* Al₃MgZr₁₂ [P4/mmm], Ni replacing Al (site 2 of 2), 1 in 6: r2SCAN meta-GGA ΔE_sub 1.63 eV
* (112̄0) Mg₂SeTe surface [R3̄m], 6.0 Å film: r2SCAN meta-GGA γ_surf 0.76 J m⁻²
* (010) BaCu₂Ga₅ surface [Immm], 14.2 Å film: r2SCAN meta-GGA γ_surf 0.91 J m⁻²
* O₃SnTi [P1̄], Ga replacing Ti, 1 in 6: DFT-LDA computed widest gap in the density of states around E_F 1.007 eV, computed E_LUMO − E_HOMO 0.000 eV [experiment: undoped O3SnTi (R-3): band gap = 1.82 eV (powder, diffuse reflectance)]
* c-Si: B1WC computed widest gap in the density of states around E_F 1.385 eV, computed E_LUMO − E_HOMO 1.385 eV [experiment: band gap = 1.09 eV (cubic, 300 K)]
* (112̄0) GaHPRb surface [P3m1], 3.9 Å film: HISS computed bandgap energy 2.91 eV
* In₂Sb₄Se₄Te₅, Ge replacing Sb (site 2 of 4) in a sheet, 1 in 8: r2SCAN meta-GGA (remark: doubtful: the cells may differ in a second way, such as a distortion that only some of them made, so their differences needn't come from the stated change) lattice parameter a 4.216 Å, b-axis length 11.15 Å, thickness excluding van der Waals radii 7.313 Å, mean distance between the dopant and its 6 nearest neighbours 2.876 Å, per-atom area change ΔA/A_0 0.783 %
* (010) CuLa₃Pt surface [C2/m], 6.1 Å film: DFT (PBEsol) work function φ 2.94 eV